formula & space group & system & measured & method & result \\
\hline
ordered ZnS0.75Se0.25 & P3m1 & - & - & PBE & a 3.899 angstrom; lattice parameter c 12.77 angstrom; volumetric mass density 4.312 g/cc; mean NN distance 2.371 angstrom \\
Si2GeO6 & C2 & uniaxial [010] strain of +0.5% & - & PBE & a 8.775 angstrom; lattice parameter b 5.019 angstrom; lattice parameter c 5.557 angstrom; volumetric mass density 3.050 g/cc; mean NN distance 1.642 angstrom; distance from germanium to the closest atom in its first coordination shell 1.744 angstrom \\
SrPbF4 & R-3m & - & - & PBE & Debye temperature from elastic wave velocities 270.2 K \\
KFeF3 & P4/mmm & - & KFeF3 (Pm-3m): volume = 13.98 Å³/atom (diffraction) & PBEsol & volume per atom 13.6 Å3/atom \\
Cd3Al2O6 & R3m & - & - & SevenNet-0 (machine-learned potential) & bulk modulus B0 124 GPa \\
HfMoN2 & P-3m1 & - & - & PBEsol & elastic constant C33 739.9 GPa; elastic constant C44 247.4 GPa; Poisson's ratio νH in the Hill approximation 0.231; polycrystalline longitudinal elastic wave velocity vl 7.079 km s⁻¹; vt (polycrystal) 4.187 km s⁻¹; Debye temperature from elastic wave velocities 627.3 K \\
Ga2Al3NP4 & Cm & -1.5% biaxial strain in the (100) plane & - & PBEsol & orientationally averaged effective hole mass (harmonic average) 0.400 m_e; energy relative to the unstrained structure 5.058 meV per atom; average in-plane stress (σxx + σyy)/2 (tensile > 0) -3.026 GPa \\
GeSi5 & P2/m & - & - & GFN1-xTB (tight binding) & orientationally averaged effective hole mass (harmonic average) 0.277 m_e \\